Simulation summary

crystal, symmetry, system, method, remark, result, observed
In4AlNP4, R3m, -, DFT (PBEsol), -, V/N 22.3 Å³/atom, -
tetragonal CaO6PbSn2, "P4/mmm, tetragonal", -, MACE-MPA-0 (machine-learned potential), -, lowest zone-centre optic mode frequency (negative when imaginary) -128.5 cm⁻¹, -
tetragonal CdSeTeZn, "I-4m2, tetragonal", -, PBE+D3, doubtful: it includes the strain energy of another functional's geometry, ΔE_f -0.50 eV atom⁻¹, -
InGaNSb, P3m1, +2% biaxial strain in the (0001) plane, DFT (PBEsol), -, strain perpendicular to the (0001) plane -1.233 %, -
orthorhombic O5TaV, "Pmn21, orthorhombic", +3% (100) biaxial strain, AM05, -, calculated energy gap 1.76 eV, -
CdHfSi2O7, C2, -, HSE06@PBE, -, calculated min. direct gap 5.648 eV, -
tetragonal CoPtTi2, "P4/mmm, tetragonal", -, PET-OMat-S (machine-learned potential), -, ΔE_f -0.59 eV atom⁻¹, -
Ga3AlAs4, Pm, +1% biaxial strain in the (001) plane, DFT (PBEsol), -, V/N 23.4 Å³/atom, -
hexagonal Mo3N4Nb, "P-6m2, hexagonal", -, DFT (PBEsol), -, density 9.056 g cm⁻³; mean NN distance 2.159 angstrom; unit-cell edge length a 2.856 angstrom; unit-cell edge length c 11.34 angstrom; average distance from the Nb site to its 6 nearest neighbors 2.182 angstrom, -
TiPd3Si3Ge, Pm, -, DFT (PBE), -, V/N 15.5 Å³/atom, -
tetragonal C2HfTi, "P4/mmm, tetragonal", -, revTPSS, doubtful: it includes the strain energy of another functional's geometry, ΔE_f -1.01 eV atom⁻¹, -
one-dimensional long-period superstructure Cu3Pd, "P4/mmm, tetragonal", +1.8% [001]/[100] shear strain, MEAM (force field), -, E_strained − E_unstrained 0.978 meV per atom; shearing stress 1.448 GPa, -
trigonal Bi5S6Sb, "P3m1, trigonal", -, PBE+D3(BJ), -, V/N 26.3 Å³/atom, -
tetragonal AlGa2N5Sc2, "I4mm, tetragonal", -, DFT (PBE), -, unit-cell edge length a 3.112 angstrom; unit-cell edge length c 21.33 angstrom; density 5.246 g cm⁻³; mean NN distance 2.069 angstrom, -
beta-quartz O2Si, -, -, WC, -, calculated min. direct gap 5.885 eV, "O2Si (P42/mnm): optical gap = 8.75 eV (single crystal, 290 K, optical absorption threshold)"
hexagonal GeSiTi2, "P-6m2, hexagonal", -, DFT (PBEsol), -, average electron speed at the Fermi level 3.048 10⁵ m/s, -